Calculated properties

crystal  space group  case  experiment  functional  volume [Å³ per atom]
monoclinic iron nickel silicide (Fe₃NiSi)  C2/m  -  -  DFT-r2SCAN  11.3
TaPt  P4/mmm  -  -  DFT-r2SCAN  16.1
cubic strontium hafnium technetium oxide (Sr₂₄Hf₃TcO₃₂)  Pm-3m  -  -  HSEsol  16.7
tetragonal Y₄SiSe₃  I4/mmm  -  -  DFT-r2SCAN  24.3
zinc-blende CdS  F-43m  -  volume 24.81 Å³/atom (diffraction)  r2SCAN+rVV10  25.0
Nd2Rh4In3  C2/m  -  -  DFT-r2SCAN  20.3
trigonal Cs₃Sb₂Br₉  P-3m1  -  volume 37.80 Å³/atom (diffraction)  r2SCAN+rVV10  36.6
orthorhombic Rh₁₆W₇SbO₄₈  Fmmm  NM calculation  -  DFT-r2SCAN  10.8
orthorhombic intermetallic Zr₂Tc  Cmcm  -  -  DFT-r2SCAN  19.6
ScAgPo2  P3m1  -  -  r2SCAN+rVV10  31.4
triclinic Zn₁₆PtSi₁₅O₄₈  P1  -  -  DFT-r2SCAN  11.1
monoclinic yttrium copper telluride (YCuTe₂)  P2/m  -  -  DFT-HSE06  28.3
rhombohedral BaSn(BO₃)₂  R-3  -  -  DFT-HSE06  12.9
Lu2Mo3O12  Pbcn  -  -  DFT-r2SCAN  19.9
rhombohedral Ti₁₂Ga₈SiN₃  R32  NM calculation  -  DFT-r2SCAN  14.1
TiZn3Ga3  Cmmm  -  -  DFT-r2SCAN  15.1
orthorhombic actinium cobalt carbide (AcCoC₂)  Amm2  -  -  DFT-r2SCAN  14.6
tetragonal K₂MgGeTe₄  I-42m  -  -  r2SCAN+rVV10  32.6
orthorhombic Gd₄Ni₂Si₂Bi  Pnma  -  -  DFT-r2SCAN  22.4
orthorhombic scandium germanide (Sc₃Ge₄)  Cmcm  -  -  DFT-r2SCAN  19.0
rock-salt CaO  Fm-3m  no spin  CaO (Fm-3m): volume 13.97 Å³/atom (293 K, diffraction)  DFT-r2SCAN  13.8
monoclinic intermetallic Fe₈Co₂Ga  C2/m  -  -  DFT-r2SCAN  11.7
orthorhombic lanthanum nickel silicide (La₂NiSi)  Amm2  -  -  DFT-r2SCAN  24.2
cubic lithium zinc antimonide (LiZnSb)  F-43m  -  -  DFT-r2SCAN  21.3
V2AlN  P63/mmc  -  -  DFT-r2SCAN  11.7
orthorhombic intermetallic LiSr₃Pd  Pnma  -  -  DFT-r2SCAN  37.5
FeIr8  I4/mmm  -  -  DFT-r2SCAN  14.0
monoclinic Cu₃TaTeSe₂S  Cm  -  -  DFT-r2SCAN  23.1
tetragonal iron germanide (Fe₄Ge)  I4/m  -  -  DFT-r2SCAN  12.2
orthorhombic intermetallic Ca₂Pd₂Sn  Fdd2  -  -  DFT-r2SCAN  23.1
monoclinic silver silicide (AgSi₃₁)  Cm  -  -  DFT-r2SCAN  20.2
monoclinic intermetallic La₄Pd₅Cu₂  P2/m  -  -  DFT-r2SCAN  22.2